Calculations on C10H14MgN4O8 in P-1, #2 with r2SCAN+D3(BJ) yield a mean atomic volume of 9.1 A^3/atom. Experimentally, it has a volume of 9.69 Å³/atom (293 K, diffraction). Calculations on Cs2 Cu2 Te4 Zr1 in C222, #21 with HSE06 hybrid DFT yield a mean atomic volume of 34.6 A^3/atom. Calculations on Bi1 C2 Sb3 Y8 in Amm2, #38 with PET-OMat-S (machine-learned potential) yield a mean atomic volume of 26.0 A^3/atom. Calculations on Cr1 Ru1 V4 in P4/mmm, #123 with MACE-MPA-0 (machine-learned potential) yield a mean atomic volume of 13.1 A^3/atom. Calculations on Au1 V8 in I4/mmm, #139 with PET-MAD-S 1.6 (machine-learned potential) yield a mean atomic volume of 13.7 A^3/atom. With DFT (PBEsol), we obtain for O8 Sn3 Ti1 in Immm, #71 (-2% biaxial strain in the (001) plane) a mean atomic volume of 11.4 A^3/atom. With r2SCAN meta-GGA, we obtain for Al1 Ga1 Se2 in I4/mcm, #140 a mean atomic volume of 23.8 A^3/atom. With r2SCAN meta-GGA, we obtain for rock salt mercuric oxide (at 8 GPa) a mean atomic volume of 13.8 A^3/atom. Measurements on HgO (Imm2) at ambient pressure find a volume of 16.13 Å³/atom (diffraction). With DFT (PBEsol), we obtain for Cd4 Nb1 O9 Ta1 in P3c1, #158 a mean atomic volume of 13.0 A^3/atom. With DFT (PBEsol), we obtain for As1 S1 U1 in I4/mmm, #139 a mean atomic volume of 19.1 A^3/atom. Experimentally, As1 S1 U1 (P4/nmm) has a volume of 20.41 Å³/atom (diffraction). Calculations on Ba1 Cu2 S4 Ti1 in I222, #23 (at 3 GPa) with MACE-MPA-0 (machine-learned potential) yield a mean atomic volume of 21.6 A^3/atom. Calculations on MoNi5 in P-62m with DFT (PBEsol) yield a mean atomic volume of 11.1 A^3/atom. With rev-vdW-DF2, we obtain for Cu1 Ni1 Ru1 in Imm2, #44 a mean atomic volume of 12.2 A^3/atom. With r2SCAN meta-GGA, we obtain for LaHg2Cd in Fm-3m a mean atomic volume of 25.2 A^3/atom. With DFT (PBEsol), we obtain for Al4TeSe5 in C2 a mean atomic volume of 21.4 A^3/atom. With rVV10, we obtain for Ge2 O6 Pb1 Sr1 in Fm-3m, #225 (-1.5% uniaxial strain along [111]) a mean atomic volume of 11.8 A^3/atom.